According to HSE06, Ge3SbO4F3 (space group P1) (remark: doubtful: it includes the strain energy of another functional's geometry) has an energy of formation of -1.53 eV/atom.
At the r2SCAN level, MAX-phase niobium gallium carbide (under uniaxial strain of +0.5% in the [0001] direction) shows a lattice constant a of 3.132 Å, a lattice constant c of 13.62 Å, a density of 7.678 g/cm³, a mean distance to the nearest neighbour of 2.347 Å, a shortest distance from Ga to its first shell of neighbours of 2.830 Å and a longest distance from Ga to its first shell of neighbours of 3.132 Å. In experiments on unstrained Nb2GaC (Cr2AlC type, P63/mmc), a = 3.131 Å. In experiments on unstrained Nb2GaC (P63/mmc), the density is 7.73 g/cm³ (theoretical density from lattice parameters).
According to r2SCAN, lithium orthovanadate (Li3VO4) (space group P2/c) has a volume of 8.4 Å³/atom. In experiments on Li3VO4 (Pmn21), the volume is 10.65 Å³/atom (diffraction).
According to rev-vdW-DF2, MnN2Se2 (space group P-3m1) (+3% biaxial strain in the (0001) plane) has a net moment of 0.57 μB/atom.
At the HSE06+BSE level, GaKC2O6 (space group R-3) shows a binding energy of the lowest direct exciton of 2.773 eV, an energy of the lowest bright exciton of 5.009 eV, an onset of strong absorption (10 per μm) of 5.480 eV, a reflectance at 589 nm of 7.012 % and a refractive index at 589 nm of 1.720.
According to PET-OMat-S (machine-learned potential), Au6PtAg (space group I4/mmm) has a volume of 17.6 Å³/atom.
At the MACE-MPA-0 (machine-learned potential) level, HfPtS4 (space group P-3m1) (remark: doubtful: it includes the strain energy of another functional's geometry) shows an energy of formation of -0.94 eV/atom.
At the HSE06 level, PbSnBeMgAs4 (space group C2) shows a volume of 25.2 Å³/atom.
According to PBEsol, CdTa3N (space group Cmcm) has an elastic Debye temperature of 332.2 K.
According to HSE06, OII-hafnium oxide (under uniaxial strain of +1% in the [010] direction) has a computed smallest direct gap of 5.054 eV and a median energy of the optical transitions of 10.53 eV. As measured, unstrained HfO2 (monoclinic, P21/c) has a smallest direct gap of 5.61 eV (powder, 300 K, diffuse reflectance).
According to MACE-MPA-0 (machine-learned potential), Co2Cr (space group Pnma) (remark: without LO-TO splitting) has a top optical phonon of 239 cm-1.
At the r2SCAN level, Na3Mn2BiO6 (space group C2/m) (at 5 GPa) shows a volume of 11.6 Å³/atom.
At the HSE06 level, PtHfCa4O8 (space group P2/m) (-1.5% isotropic strain within the (010) plane) shows a computed band gap of 2.92 eV.
At the PBEsol level, AcKCl4 (space group Fd-3m) shows a mean electron mass of 0.99 m_e.
According to r2SCAN, Ga4Co8NbTa3 (space group Pm-3m) (↑↓↑↓ spin stacking of (111) planes) has a density of states within about 0.4 eV of the Fermi level of 0.973 states/eV per atom and a largest spin moment on one atom of 0.531 μB.
At the PET-MAD-S 1.6+D3(BJ) (machine-learned potential) level, Hg4Zn2SSe5 (space group P3m1) shows a bulk modulus of 54 GPa.